First-principles data

Within EAM (force field), hcp Ru (space group P63/mmc) (at 7.5 GPa) is found to have a volume of 13.4 Å³ per atom. As measured, Ru (P63/mmc) at ambient pressure has a volume of 13.55 Å³/atom (diffraction).
Within DFT (PBE), Si2CGe (space group P-4m2) is found to have a volume of 15.4 Å³ per atom.
PtAs2 (space group P-3m1) was studied in r2SCAN+rVV10, where its volume equals 18.3 Å³ per atom. Experiment gives PtAs2 (Pa-3) a volume of 17.70 Å³/atom (diffraction).
Within DFT (PBE), Ge2SnSiN4 (space group I-4) is found to have a volume of 14.5 Å³ per atom.
Within PET-OMat-S (machine-learned potential), PbSi5N8 (space group Pm) is found to have a volume of 11.6 Å³ per atom.
PbSnSeTe (space group P4/mmm) (-1% strain applied along the [110] axis) was studied in DFT-LDA, where its volume equals 28.9 Å³ per atom.
SnGe3Si8 (space group P3m1) (-1.2% biaxial strain in the (0001) plane) was studied in DFT (PBEsol), where its volume equals 21.4 Å³ per atom.
WC-type MoN was studied in DFT (PBE), where its volume equals 10.2 Å³ per atom. Measurements on MoN (P63mc) find a volume of 10.01 Å³/atom (diffraction).
ZrTiN2 (space group P-6m2) was studied in SCAN, where its volume equals 10.8 Å³ per atom.
HfSn3O8 (space group Pmmm) was studied in DFT (PBEsol), where its volume equals 12.3 Å³ per atom.
WRe2O9 (space group P4/mmm) was studied in DFT (PBE), where its volume equals 13.5 Å³ per atom.
EuRu4P12 (space group Im-3) was studied in MACE-MPA-0 (machine-learned potential), where its volume equals 15.7 Å³ per atom.
KAuO2 (space group P-3m1) was studied in DFT (PBEsol), where its volume equals 15.3 Å³ per atom. In the lab, KAuO2 (Pmmm) shows a volume of 15.75 Å³/atom (diffraction).
rock-salt GeS (space group Fm-3m) (at 10 GPa) was studied in DFT-LDA, where its volume equals 16.6 Å³ per atom. Measurements on GeS (Pnma) at ambient pressure find a volume of 20.48 Å³/atom (diffraction).
BiVO4 (space group P-4m2) (at 5 GPa) was studied in WC, where its volume equals 11.3 Å³ per atom. As measured, BiVO4 (Pbcn) at ambient pressure has a volume of 13.44 Å³/atom (diffraction).
IrAgCuAl9 (space group P4mm) (+2.25% biaxial strain parallel to (001)) was studied in DFT (PBE), where its volume equals 16.0 Å³ per atom.
Within rigid-ion Morse (force field), Zr6SiGeO16 (space group C2) is found to have a volume of 11.2 Å³ per atom.
Pb2ZrTiO6 (space group Pmm2) (-1% biaxial strain parallel to (010)) was studied in DFT (PBE), where its volume equals 14.1 Å³ per atom.
Within DFT (PBEsol), ZrWAlC (space group P3m1) (ordered, space group P3m1, 33% unlike pairs) is found to have a volume of 14.7 Å³ per atom.
Nb3MoCo12 (space group P4/mmm) (+2% biaxial strain parallel to (001)) was studied in SevenNet-0 (machine-learned potential), where its volume equals 12.2 Å³ per atom.
Within rev-vdW-DF2, GeSnO2 (space group P4mm) is found to have a volume of 16.0 Å³ per atom.
HfSi3C2Ge2 (space group Amm2) (at 10 GPa) was studied in DFT (PBEsol), where its volume equals 15.0 Å³ per atom.
Within DFT (r2SCAN), Al2BP3 (space group P3m1) is found to have a volume of 17.6 Å³ per atom.
SnGeSi2O8 (space group P3) was studied in rigid-ion Morse (force field), where its volume equals 19.1 Å³ per atom.